First-principles data

Within PBEsol+D3(BJ), trigonal elemental selenium (remark: doubtful: it relaxed to a cell whose proportions differ from the given one's by over 8%) is found to have a calculated smallest direct gap of 0.148 eV. When it is measured, the smallest direct gap is 1.95 eV (at an unstated temperature). Within DFT (LDA), a sheet of SnGeBi4S8 is found to have a calculated smallest direct gap of 0.857 eV. Within GW (G0W0 from PBE), zinc-blende gallium monoarsenide (No. 216) (-2.4% biaxial strain in the (001) plane) is found to have a calculated smallest direct gap of 0.737 eV. In the lab, unstrained GaAs (F-43m) shows a band gap of 1.4 eV (300 K). Within DFT-PBEsol, ZnCd2MgS4 (No. 6) is found to have a calculated smallest direct gap of 1.646 eV. AlGaIn2N4 (No. 156) (at 12 GPa) was studied in HSE06@PBE, where its calculated smallest direct gap equals 1.845 eV. Within HSE03, AlInSc2O6 (No. 146) (at 6 GPa) is found to have a calculated smallest direct gap of 5.589 eV. antifluorite dilithium selenide (No. 225) (+1% biaxial strain in the (110) plane) was studied in DFT-HSE06, where its calculated smallest direct gap equals 4.194 eV. Sc2MgGeO6 (No. 14) (at 10 GPa) was studied in DFT-HSE06, where its calculated smallest direct gap equals 6.559 eV. BaSrHf2O6 (Cmmm) was studied in HSE06@PBE, where its calculated smallest direct gap equals 5.569 eV. wurtzite zinc monosulfide (-1.2% biaxial strain in the (0001) plane) was studied in DFT-PBE, where its calculated smallest direct gap equals 2.093 eV. Measurements on unstrained ZnS (2H, P63mc) find a band gap of 3.91 eV (2 K, gap at Gamma). HfBeP2 (No. 160) (at 1 GPa) was studied in DFT-PBE, where its calculated smallest direct gap equals 1.240 eV. Within HSE06@PBE, rutile-type zirconium(IV) oxide (No. 136) is found to have a calculated smallest direct gap of 5.536 eV. When ZrO2 (monoclinic, P21/c) is measured, the smallest direct gap is 5.3 eV (electron energy loss spectroscopy).